We ran PW91 on InLiTe2 in No. 156 (+1.5% biaxial strain in the (0001) plane) and found that its volume is 34.6 Å³/atom.
We ran PBE on In2CO in No. 123 (-2% biaxial strain in the (001) plane) and found that its volume is 13.4 Å³/atom.
We ran LDA on GeSi2C2 in No. 160 (at 1 GPa) and found that its volume is 12.0 Å³/atom.
We ran SevenNet-0 (machine-learned potential) on ZrHf2CN2 in No. 5 (+1.2% biaxial strain in the (001) plane) and found that its volume is 12.4 Å³/atom.
When L12 Au3Ni is calculated with AM05, the volume is 15.3 Å³/atom.
We ran PET-MAD-S 1.6 (machine-learned potential) on Mg4GeSiO8 in No. 156 (+0.8% uniaxial strain along [0001]) and found that its volume is 10.7 Å³/atom.
When Y3Ge6N11 in P4bm (+1.5% biaxial strain in the (001) plane) is calculated with PET-OMAD-S+D3(BJ) (machine-learned potential), the volume is 13.1 Å³/atom.
We ran SCAN on B1 TiC and found that its volume is 10.1 Å³/atom. Experiment gives it a volume of 10.13 Å³/atom (diffraction).
When Ni2PtMn3Sb3 in No. 156 (-1% biaxial strain in the (0001) plane) is calculated with SevenNet-0 (machine-learned potential), the volume is 18.2 Å³/atom.
We ran LDA on Sn2SSe in No. 31 and found that its volume is 24.3 Å³/atom.
We ran PBE on GeTa2C2Sn in P3m1 (-0.5% biaxial strain in the (0001) plane) and found that its volume is 17.3 Å³/atom.
We ran r²SCAN on BiScO3 in No. 161 and found that its volume is 13.8 Å³/atom. Measurements on BiScO3 (C2) find a volume of 13.73 Å³/atom (diffraction).